Calculated properties

Formula, Space group, Case, Theory, Remark, Result, experiment
PSeF₃, #31, 8 GPa, r²SCAN+D3(BJ), -, cell volume per atom 14.2 Å3/atom, -
Rb₃RuH₆, #225, 3 GPa, HSE, -, computed band gap Eg 1.40 eV, -
Co₃Au₃Sn₂, #115, -, BEEF-vdW, doubtful, density of electronic states g(E) within roughly 0.2 eV on either side of the Fermi level 0.747 states/eV per atom; spin polarization ratio near the Fermi energy -1.30 %; maximum local spin moment 1.103 μ_B, -
L10 FeNi, #123, [001] axis strained uniaxially by -2.4%, WC, -, magnetic moment 1.60 μ_B/atom, "unstrained FeNi (alloy, Fm-3m): saturation moment per atom 1.64 μB (magnetic induction)"